DFT results

Formula	Space group	System	expt.	Functional	Remark	Result
MgFe$_2$SiP	I4mm, No. 107	-	-	SevenNet-l3i5 (machine-learned potential)	-	volume 13.6 Å³ per atom
MgCdTe$_2$	P$\bar{4}$m2, No. 115	-	-	B3PW91	-	calculated smallest direct gap 2.608 eV
Ga$_2$O$_3$	R3m, No. 160	-	Ga2O3 (C2/m): volume 10.44 Å³/atom (273 K, diffraction)	SCAN	-	volume 10.2 Å³ per atom
MoAl$_4$	R$\bar{3}$m, No. 166	-	-	MACE-MPA-0 (machine-learned potential)	-	lowest optical phonon at the zone centre (negative if imaginary) 75.59 cm⁻¹
RbAu2PS4	I222	-	-	DFT (r2SCAN)	-	volume 26.5 Å³ per atom
Li$_2$Ta$_2$SeS$_3$	P3m1, No. 156	[1$\bar{1}$00] axis strained uniaxially by +0.75%	-	DFT-PBEsol	-	lowest optical phonon at the zone centre (negative if imaginary) 44.88 cm⁻¹; mean electronic relative permittivity 11.86; long-wavelength refractive index (mean over directions) 3.443
Ba$_2$Au$_4$ZnGaIn$_2$	C222, No. 21	(001) plane strained biaxially by +2%	-	HSE12s	doubtful	density of states within about 0.2 eV of the Fermi level 0.469 states/eV per atom
V$_3$Ni	Pm$\bar{3}$n, No. 223	-	-	DFT (r2SCAN)	-	density of states within about 0.2 eV of the Fermi level 1.373 states/eV per atom; shear modulus (Hill average) 103.1 GPa; Young's modulus (Hill average) 266.8 GPa; elastic constant C11 404.2 GPa; elastic constant C12 120.8 GPa; elastic constant C44 83.19 GPa
Ca$_2$NI	P6$_3$/mmc, No. 194	(10$\bar{1}$0) plane strained biaxially by +2%	-	B3LYP	-	calculated smallest direct gap 3.765 eV
In$_2$PN	P$\bar{4}$m2, No. 115	-	-	DFT (r2SCAN)	-	volume 20.2 Å³ per atom
As$_3$PO$_4$F$_4$	P1, No. 1	-	-	rVV10	-	density 3.366 g/cm³; mean distance to the nearest neighbour 1.760 Å; lattice constant a 5.347 Å; lattice constant b 6.230 Å; lattice constant c 6.655 Å; mean distance from As to its 3 nearest neighbours 1.830 Å
Cs2ZnTiTe4 (cesium zinc titanium telluride)	No. 121	-	-	DFT-PBEsol	-	energy of formation -0.73 eV per atom
Sr$_2$GeO$_4$	I4/mmm, No. 139	-	-	DFT-PBEsol	-	calculated band gap 2.81 eV
Ti6PdCd	Pm-3	-	-	hybrid DFT (HSE06)	-	energy of formation -0.14 eV per atom
W2AlC	P63/mmc	-2.25% biaxial strain in the (10-10) plane	-	DFT (r2SCAN)	-	density of states within about 0.2 eV of the Fermi level 0.535 states/eV per atom; energy relative to the unstrained cell 17.94 meV/atom; mean in-plane stress, positive in tension -10.04 GPa
wurtzite InP	P63mc	-	-	GFN1-xTB (tight binding)	-	lowest optical phonon at the zone centre (negative if imaginary) 46.25 cm⁻¹